Calculated properties

With DFT (r2SCAN), we obtain for tetragonal SrTiO3 an average electron effective mass of 0.62 m₀. As measured, it has an electron mass of 1.5 m_e (single crystal, quantum oscillations).
Calculations on a neutral Li interstitial in CdO [F-43m] (32-atom cell, O-rich) with DFT (PBEsol) (remark: doubtful) yield a formation enthalpy of -2.08 eV.
With hybrid DFT (HSE06), we obtain for the (11-20) wurtzite AlP surface [P63mc] (3.9 Å slab) an ionization potential (IP) of 6.49 eV.
With PBE+D3(BJ), we obtain for a neutral Si vacancy in Ge2SiN4 [I-42d] (28-atom cell) a calculated width of the largest electronic gap close to EF of 1.666 eV and a calculated energy of the lowest unoccupied state relative to the highest occupied state of 0.127 eV.